Calculated properties

Sc-Pd-Sn compound ScPdSn [F4̄3m, #216]; HSE06; calculated electronic band gap: 0.0 eV
lanthanum iron germanide LaFe₂Ge₂ [I4/mmm, #139], +1.6% axial strain along [100] at fixed cross-section; PBEsol; calculated electronic band gap: 0.0 eV; vs measured: unstrained LaFe2Ge2 (I4/mmm): band gap = 0 eV (a metal, no gap)
aluminum gallium oxide Al₃GaO₄ [P1, #1], -2.4% axial strain in the [001] direction; r2SCAN; calculated electronic band gap: 2.9 eV
Nb2MoO8 [P1]; optB86b-vdW; calculated electronic band gap: 2.0 eV
CuAgCdSnS₂Se₂ [P1, #1]; HISS; calculated electronic band gap: 1.5 eV
aluminum indium arsenide Al₃InAs₄ [P4̄3m, #215], P = 1.5 GPa; r²SCAN0; calculated electronic band gap: 3.0 eV
Y₄Si₂N [I4/mmm, #139]; PBEsol; calculated electronic band gap: 0.0 eV
Ti₃S₂Se₄ [P3m1, #156], -1% isotropic strain within the (0001) plane; r²SCAN+D3(BJ); calculated electronic band gap: 0.0 eV